- orthorhombic BiAu4Ag2 (Cmcm): r2SCAN net spin moment 0.00 μ_B/atom
- trigonal In3As2Te (P-3m1): r²SCAN+rVV10 net spin moment 0.00 μ_B/atom
- tetragonal Zn4GeO6 (I-42d), temperature: 300, bands: hse06, carriers: electrons, doping: 19: strained cells' levels (r²SCAN, without spin-orbit coupling) electron DP constant 3.5 eV
- rhombohedral Al3Mg3N5 (R3m): HSE06 calculated Eg (direct) 3.37 eV
- orthorhombic CuLuPbSe2S (Pnma): HSE06 net spin moment 0.00 μ_B/atom
- tetragonal SnZr2GeTe2 (P4/nmm), spin-orbit: if heavy: Ziman's formula (on r²SCAN's electron-phonon coupling, with PBEsol's spin-orbit correction) phonon-limited TCR at 300 K (r2SCAN, including any SOC correction) 0.358 % per K
- MoO3 (P63/mcm), no spin: r²SCAN+U enthalpy of formation -1.88 eV per atom; vs experimental value: MoO3 (Pnma): formation enthalpy = -745.3 kJ/mol, or -1.931 eV/atom (298 K, Kubaschewski thermochemical tables)
- Na2Mg2N (R-3m): r2SCAN B0 30 GPa
- orthorhombic lanthanum dioxide carbonate (Cmcm): HSE06 calculated Eg (direct) 5.46 eV
- cubic Mo3Li3Na4O12Cl (P-43n): r2SCAN calculated energy band gap 5.11 eV
- PbGaSbO6 (P42nm): r2SCAN enthalpy of formation -1.50 eV per atom
- triclinic Cu2AgNaO4 (P-1): r²SCAN+U thermal-conductivity-weighted median phonon mean free path Λ50 at 300 K (Boltzmann transport, r2SCAN with Hubbard U) 34.1 nm, relative weight of four-phonon processes in the scattering of heat-conducting phonons at 300 K (r2SCAN+U Boltzmann transport) 8.9 %
- Mg3P2 (Pn-3m): r2SCAN density ρ 2.09 g/cm3, E_compound − E_competing phases 197 meV atom⁻¹, E_coh per atom 3.01 eV per atom; vs experimental value: Mg3P2 (Ia-3): density = 2.02 g/cm³
- monoclinic Ta2Ti2O9 (P2/m): HSE06 calculated Eg (direct) 3.74 eV
- orthorhombic In2Cs2Sb2I (Immm): r²SCAN+rVV10 B0 16 GPa
- tetragonal SnPt6Ti (P4/mmm): PBEsol density ρ 17.96 g/cm3, E_compound − E_competing phases 11 meV atom⁻¹, DOS at the Fermi level 0.29 per eV per atom
- orthorhombic SnONH (Pnma): HSE06+D3 calculated energy band gap 3.62 eV
- orthorhombic RhSBr (Pmmn): rev-vdW-DF2 density ρ 5.41 g/cm3, DOS at the Fermi level 0.076 per eV per atom
- ScOs (Pm-3m): r2SCAN net spin moment 0.00 μ_B/atom
- stannite Cu2CdSiTe4 (I-42m): HSE06 calculated energy band gap 1.32 eV
- monoclinic ZnMg2Se6 (P21/c), (010) face: r²SCAN+rVV10 specific surface energy 0.49 J m⁻²
- orthorhombic PtNiS2 (Pmna): r²SCANh calculated energy band gap 1.21 eV
- cubic TiZr7Ba8O24 (Pm-3m), (210) face: r2SCAN specific surface energy 1.44 J m⁻²
- orthorhombic Sc2AgLiS4 (Imma): r2SCAN volume 18.8 Å³/atom
- rhombohedral MnCu2Te2 (R-3m): HSE06+D3 calculated energy band gap 1.29 eV
- trirutile Al2TeO6: HSE06 calculated energy band gap 4.41 eV
- orthorhombic ScAgBaTe3 (Pnma): r2SCAN volume 31.5 Å³/atom
- Cu3Zn (I4/mmm): r2SCAN volume 11.9 Å³/atom
- monoclinic CdTlKSe3 (Cc), temperature: 300, mass of: Tl, mass: 114.8: Boltzmann equation in r²SCAN+rVV10, with Tl's mass set to 114.8 share of κ_lat due to interband phonon tunnelling at 300 K (r2SCAN, Boltzmann equation, mass substitution on one element) 33.90 %, four-phonon scattering fraction for heat-carrying modes at 300 K from the Boltzmann transport equation with r2SCAN and an altered atomic mass for one element 16.2 %, κ-weighted median phonon MFP at 300 K with mass substitution on one element (Boltzmann transport, r2SCAN meta-GGA) 21.5 nm, lattice thermal conductivity along the a axis at 300 K from the Boltzmann transport equation in r2SCAN with the atomic mass of one element changed 0.64 W/(m·K), κL along b at 300 K (r2SCAN, phonon BTE, modified mass for one element) 0.65 W/(m·K), lattice thermal conductivity along the c axis at 300 K (BTE, r2SCAN, one element's mass modified) 0.32 W/(m·K)
- Zr6BeAl3C8 (Pm): r²SCAN+rVV10 net spin moment 0.00 μ_B/atom
- triclinic Mo4Nb3Sr3S14F3 (P1), compare: mixture: PBEsol PBEsol equilibrium volume 19.35 Å³/atom, E_f (PBEsol) -1.680 eV per atom
- rhombohedral BeCdTeSe (R3m): HSE06 enthalpy of formation -0.63 eV per atom